Calculated properties

We ran PET-OMat-S (machine-learned potential) on Ru2V3TiSi4 in Amm2, No. 38 and found that its modulus of rigidity (Hill average) is 102.2 GPa, its Young's modulus (Voigt–Reuss–Hill average) is 256.9 GPa, its maximum phonon frequency at Γ (simulation cell) is 467.4 1/cm, its νH is 0.257, its polycrystalline P-wave velocity is 7.123 km/s and its transverse elastic wave velocity in the polycrystal is 4.076 km/s.

When the neutral Se vacancy (3-fold site) in Chevrel phase Mo6PuSe8 (supercell size: 30 atoms, reference: pure elements) is calculated with GGA-PBEsol, the energy of formation is 3.0 eV.

We ran r²SCAN on Sn2GaMgBa in I-4m2, No. 119 and found that its volume per atom is 29 Å³ per atom.

When Rh4FeSi2 in R-3m, No. 166 is calculated with PBEsol+DMFT, the largest lasting magnetic moment of any d shell in the paramagnetic regime is 2.798 μB and the maximum instantaneous local moment of a d shell is 2.955 μB.

When the (001) MgBaS2 surface in Pmmn, No. 59 (9.4 Å thin film) is calculated with HISS, the ionization energy is 5.3 eV.

We ran r2SCAN+D3(BJ)-ATM on the (100) AlIn2Sc5 surface in I4/mmm, No. 139 (11.1 Å thin film) and found that its surface energy σ is 1.3 J m⁻².

When AlNbF5 in C2/m, No. 12 is calculated with r²SCAN (remark: doubtful: a label or description may not fit the structure that was computed), the unit cell dimension a is 8.539 angstrom and the unit-cell parameter c is 3.402 angstrom.

We ran HSEsol on the (11-20) LuYO3 surface in R3c, No. 161 (5.7 Å thin film) and found that its E_vac − E_CBM is 1.7 eV.

When a (110)-oriented film of GaMg4Ba5 (~9 Å thick ({110} of the parent cubic lattice)) is calculated with HSE, the calculated band gap is 0.0 eV.

We ran GGA-PBEsol on the neutral Sb vacancy (site 2 of 4) in Bi2Sb4Se3Te6 in P3m1, No. 156 (supercell size: 45 atoms, reference: pure elements) (remark: doubtful: it includes the strain energy of another functional's geometry) and found that its energy of formation is 2.0 eV.

When Ti3CN2 in Cmcm, No. 63 is calculated with MACE-MPA-0 (machine-learned potential), the softest optical mode frequency at q = 0 (negative if unstable) is 212.6 1/cm.

When a 2D sheet of TiTe in P4/nmm, No. 129 (thickness of 4 layers) is calculated with DFT-LDA, the density of electronic states g(E) within roughly 0.2 eV on either side of the Fermi level is 0.835 states/eV per atom.

When the (311) L12 Ni3Ge surface in Pm-3m, No. 221 (5.3 Å thin film) is calculated with WC (remark: doubtful: it includes the strain energy of another functional's geometry), the surface energy σ is 2.6 J m⁻².

When YAsS in Pnma, No. 62 is calculated with r²SCAN, the unit cell dimension a is 17.02 angstrom, the b is 3.810 angstrom and the unit-cell parameter c is 3.848 angstrom. When it is measured, a = 16.889, b = 3.806, c = 3.841 Å (high-resolution synchrotron powder X-ray diffraction, on the paper's own axes).

When a Zr-for-Ti substitution (3-fold site) in MoTi2C2Si in P6_3mc, No. 186 (on 1 of 16 sublattice sites) is calculated with GGA-PBEsol, the density of electronic states g(E) within roughly 0.4 eV on either side of the Fermi level is 0.369 states/eV per atom.

When the (11-20) Pt6ScMg8 surface in R-3, No. 148 (7.7 Å thin film) is calculated with rMS-RPBEl (remark: doubtful: it includes the strain energy of another functional's geometry), the surface energy σ is 1.3 J m⁻².

We ran mBEEF on neutral Se on the Ge site in Ni3GeSe4 in I-42m, No. 121 (supercell size: 32 atoms, reference: pure elements) (remark: doubtful: it includes the strain energy of another functional's geometry) and found that its energy of formation is 1.4 eV.

When a Zn-for-Ga substitution (site 1 of 3) in Ga5InP4As2 in C222, No. 21 (on 1 of 10 sublattice sites) is calculated with r²SCAN, the energy of substitution is 0.9 eV.

When Pt3Ni4 in R3m is calculated with PET-OMat-S (machine-learned potential), the volume per atom is 13 Å³ per atom.

When Al substituting for Ga (5-fold site) in SrPtCuGa2 in Cmme (1 in 12) is calculated with r²SCAN, the unit cell dimension a is 6.257 angstrom, the b is 6.272 angstrom, the unit-cell parameter c is 9.871 angstrom, the average bond length at the dopant site (5 nearest neighbors) is 2.488 angstrom and the relative change in volume per atom is 0.147 %.

When the (010) Zr3Ni2Ge4 surface in C2/m, No. 12 (4.0 Å thin film) is calculated with GGA-PBEsol, the workfunction is 4.3 eV.

We ran HSE on Ga2Zn4Sc in P2/m, No. 10 and found that its calculated band gap is 0.0 eV.

We ran HSE on As substituting for Se (site 3 of 3) in a sheet of Pt3TeS2Se3 (1 in 9) and found that its calculated width of the largest electronic gap close to EF is 1.363 eV and its calculated HOMO-LUMO energy gap ΔEHL is 0.000 eV.

When a sheet of Pt3S2Te4 is calculated with SCAN, the ionization energy is 4.8 eV.